{"compound": "HfMoGe", "space_group": "Pnma", "system": "+3% biaxial strain parallel to (100)", "method": "r2SCAN", "remark": "without LO-TO splitting", "maximum zone-center phonon frequency (no LO-TO splitting) [cm^-1]": 281}
{"compound": "IrWO4", "space_group": "I41md", "method": "r2SCAN", "volumetric mass density [g cm⁻³]": 11.01, "average nearest-neighbor distance ⟨d_NN⟩ [Å]": 1.959, "lattice parameter a [Å]": 6.472, "lattice parameter c [Å]": 6.340, "average nearest-neighbor distance at the 6-coordinate Ir site [Å]": 2.032}
{"compound": "CsNa2ScCl6", "space_group": "R3", "method": "HSE06", "volume per atom [A^3/atom]": 29.1}
{"compound": "KPt2As2", "space_group": "I4/mmm", "method": "r2SCAN+rVV10", "volume per atom [A^3/atom]": 22.3}
{"compound": "Y3Ag2Ga", "space_group": "P4/mmm", "method": "PET-OMat-S (machine-learned potential)", "remark": "without LO-TO splitting", "maximum zone-center phonon frequency (no LO-TO splitting) [cm^-1]": 148}
{"compound": "NaBeP", "space_group": "P-6m2", "method": "r2SCAN0", "calculated minimum direct band gap [eV]": 3.304}
{"compound": "VPd3Cu2", "space_group": "P4/mmm", "method": "PET-MAD-S 1.6 (machine-learned potential)", "lowest zone-centre optic mode frequency (negative when imaginary) [cm^-1]": 84.02}
{"compound": "ScNbO4", "space_group": "Cmc21", "system": "+2.4% biaxial strain parallel to (001)", "method": "vdW-DF3-opt2", "calculated minimum direct band gap [eV]": 2.911, "expt.": "unstrained ScNbO4 (monoclinic wolframite-type, P2/c): band gap 4.8 eV (powder, UV-vis diffuse reflectance)"}
{"compound": "KLuS2", "space_group": "R-3m", "method": "HSE06", "volume per atom [A^3/atom]": 25.1, "expt.": "volume 24.61 Å³/atom (301 K, diffraction)"}
{"compound": "PoSe2", "space_group": "C2/m", "method": "rVV10", "volume per atom [A^3/atom]": 30.3}
{"compound": "Y4S2TeSeH4", "space_group": "C2/m", "system": "on the lattice of La4S2TeSeH4", "method": "PBEsol", "lowest zone-centre optic mode frequency (negative when imaginary) [cm^-1]": 78.73, "orientationally averaged electronic relative permittivity ε_r,∞": 8.786, "orientationally averaged refractive index in the long-wavelength limit": 2.964}
{"compound": "Ba2CrSbO6", "space_group": "Fm-3m", "system": "+1.5% biaxial strain in the (111) plane, other dimensions held", "method": "TASK", "magnetic moment [μB/atom]": 0.30}
{"compound": "Hg2As3P", "space_group": "Pc", "method": "r2SCAN", "mean nearest-neighbour (NN) distance of phosphorus for a coordination number of 2 [Å]": 2.332, "mean nearest-neighbour (NN) distance of arsenic for a coordination number of 2 [Å]": 2.394}
{"compound": "Ti2MoAlN2", "space_group": "Imm2", "system": "at p = 16 GPa", "method": "LDA", "volume per atom [A^3/atom]": 10.8}
{"compound": "GeHf3C3Sn", "space_group": "Amm2", "method": "BEEF-vdW", "E_form [eV/atom]": 0.23}
{"compound": "Zn4SSe2Te", "space_group": "P-4m2", "method": "PBEsol", "volume per atom [A^3/atom]": 22.8}